Calculated properties

Q: What does HSE12s+SOC give for Sn2CuPdHf [No. 119]?
A: The volume is 19.3 Å³/atom.

Q: What does r2SCAN meta-GGA give for MgRbSb [No. 129] (pressurized to 1.5 GPa)?
A: The volume is 32.3 Å³/atom.

Task: estimate the EAM (force field) result for Cu10PtCo [No. 12].
Answer: volume 11.6 Å³/atom

Q: What does r2SCAN meta-GGA give for Ga [No. 2]?
A: The volume is 18.1 Å³/atom.
Measurements on Ga (Cmcm) find a volume of 18.68 Å³/atom (257 K, diffraction).

Q: What does r2SCAN+rVV10+SOC give for MoTa [No. 38]?
A: The volume is 16.5 Å³/atom.

Task: estimate the WC result for AlAu [No. 129].
Answer: volume 16.7 Å³/atom

Task: estimate the HSE06 hybrid DFT result for Sn3Mn4Ca4Ge [No. 107] (remark: not the ground state; doubtful).
Answer: volume 25.6 Å³/atom

Q: What does DFT-LDA give for Au5SiP [P4/mmm]?
A: The volume is 17.1 Å³/atom.